Task: estimate the GFN1-xTB (tight binding) result for W3TaS4Se4 (space group P3m1).
Answer: V/N 17.7 Å³/atom

Task: estimate the SCAN result for a 2D sheet of antimony trisulfide (biaxial strain ε_∥ = -1%).
Answer: conduction band minimum below the vacuum level 4.93 eV

Task: estimate the MACE-MPA-0 (machine-learned potential) result for cubic vanadium indium nitride V3InN4 (space group #221) (remark: not the ground state).
Answer: v_L (polycrystal) 6.822 km s⁻¹, transverse elastic wave velocity in the polycrystal 3.100 km s⁻¹ and Debye temperature (elastic) 479.2 K

Q: What does optB88-vdW give for Mo4Cr2CN (space group P-3m1) (on the lattice of Ti4Cr2CN) (remark: doubtful)?
A: The density of states within about 0.2 eV of the Fermi energy is 0.900 states/eV per atom.

Q: What does DFT-LDA give for B1 lead sulfide?
A: The V/N is 24.5 Å³/atom.
As measured, it has a volume of 26.15 Å³/atom (diffraction).

Task: estimate the r²SCAN result for YScInN3 (space group Imm2) (remark: doubtful).
Answer: hole effective mass m_h* harmonically averaged over directions 0.639 m0

Task: estimate the r²SCAN result for orthorhombic ordered In1.5Al0.5AuSb3 (space group #21).
Answer: density of states within about 0.4 eV of the Fermi energy 0.454 states/eV per atom

Task: estimate the BLYP result for half-Heusler yttrium palladium bismuthide (space group #216) (remark: without LO-TO splitting).
Answer: maximum zone-center phonon frequency (no LO-TO splitting) 140 cm⁻¹

Q: What does GGA-PBEsol give for Mg2Si (space group Fm-3m)?
A: The mass density is 2.014 g/cm^3, the nearest-neighbor distance averaged over all atoms is 2.739 Å, the a is 6.324 Å and the avg. NN distance at the Si site (8 neighbors) is 2.739 Å.
In experiments on it, the density is 2 g/cm³ (antifluorite) and a = 6.338 Å (cubic).

Task: estimate the GGA-PBEsol result for YScSi2O7 (space group C2) (-1% uniaxial strain along [100]).
Answer: ε(0) 10.0

Q: What does GGA-PBE give for tetragonal GeScInTe4 (space group #119)?
A: The V/N is 30.8 Å³/atom.

Task: estimate the GGA-PBEsol result for monoclinic ordered In0.75Ga0.25N (space group #9) (remark: doubtful: it relaxed to a cell whose proportions differ from the given one's by over 8%).
Answer: V/N 14.4 Å³/atom

Q: What does DFT-LDA give for orthorhombic lead tantalum niobium oxide PbTaNb2O6 (space group #38)?
A: The V/N is 12.4 Å³/atom.

Task: estimate the HSE06@PBE result for rhombohedral silver lithium chloride AgLiCl2 (space group #166) (+1% strain along [0001], no Poisson relaxation).
Answer: calculated bandgap energy 4.12 eV

Q: What does GGA-PBEsol give for rhombohedral GaB3SbAs3 (space group #160)?
A: The E_f is 0.19 eV/atom.

Task: estimate the GGA-PBEsol result for cuprite-type silver oxide.
Answer: lowest zone-center optical phonon frequency (negative if imaginary) 43.68 cm⁻¹

Q: What does GGA-PBE give for tetragonal ordered Ba0.5Sr0.5ZrO3 (space group #123)?
A: The calculated min. direct gap is 3.502 eV.

Task: estimate the GGA-PBEsol result for orthorhombic Mo2RuCuAl8 intermetallic (space group #25).
Answer: E_f -0.11 eV/atom

Q: What does RPBE give for monoclinic ScGa2BP4 (space group #6)?
A: The hole effective mass m_h* harmonically averaged over directions is 0.708 m0.

Q: What does GGA-PBEsol give for hexagonal lutetium monoselenide (space group #186)?
A: The mass density is 7.517 g/cm^3, the nearest-neighbor distance averaged over all atoms is 2.678 Å, the a is 3.966 Å, the cell parameter along the c axis is 8.234 Å and the minimum distance from Lu to any other atom is 2.678 Å.

Q: What does GGA-PBE give for tetragonal hafnium silicate (space group #109)?
A: The E_f is -2.92 eV/atom.
Experimentally, HfSiO4 (hafnon (zircon structure), I41/amd) has a formation enthalpy of -2050.6 kJ/mol, or -3.5422 eV/atom (298 K, drop solution calorimetry).

Task: estimate the PET-OMat-S (machine-learned potential) result for tetragonal Ga4PNSb2 (space group #82).
Answer: bulk modulus K 70 GPa

Q: What does DFT-LDA give for orthorhombic vanadium tantalum germanide VTaGe2 (space group #25)?
A: The density of states within about 0.2 eV of the Fermi energy is 0.513 states/eV per atom and the mean carrier speed at the Fermi energy is 4.435 10⁵ m/s.

Task: estimate the r²SCAN+D3(BJ)-ATM result for Al2GeSiO7 (space group Cm) (remark: doubtful).
Answer: hole effective mass m_h* harmonically averaged over directions 1.897 m0

Q: What does rSCAN give for MgSiN2 (space group R3m) (-1.5% biaxial strain in the (0001) plane)?
A: The calculated bandgap energy is 2.16 eV.
When unstrained MgSiN2 (wurtzite-type superstructure, orthorhombic, Pna21) is measured, the band gap is 5.6 eV (powder, X-ray absorption and emission spectroscopy).

Task: estimate the GGA-PBE result for rock-salt sodium hydride (+2% (001) biaxial strain, out-of-plane dimension fixed).
Answer: ε(0) 11.6

Q: What does rVV10 give for CdPbSe2 (space group P4mm) (at 1 GPa)?
A: The V/N is 28.0 Å³/atom.

Q: What does GGA-PBE give for monoclinic sodium ferrite (space group #12) (+2.4% (100) biaxial strain, out-of-plane dimension fixed)?
A: The nearest-neighbor distance averaged over all atoms is 2.169 Å, the minimum first-shell coordination distance d_min of Na is 2.433 Å and the longest center-to-vertex distance in the Na coordination polyhedron is 2.471 Å.

Task: estimate the MS2 result for rhombohedral AuAg intermetallic (space group #166).
Answer: V/N 16.9 Å³/atom

Q: What does SCAN give for tetragonal strontium aluminum bismuth oxide Sr2AlBiO6 (space group #123) (same cell size and shape as Sr2AlTaO6)?
A: The calculated bandgap energy is 0.00 eV.

Task: estimate the WC result for Sb (space group Im-3m).
Answer: V/N 25.9 Å³/atom
Experiment gives Sb (R-3m) a volume of 30.14 Å³/atom (diffraction).

Q: What does r²SCAN give for monoclinic hafnium platinum silicide Hf5Pt3Si8 (space group #6)?
A: The V/N is 16.3 Å³/atom.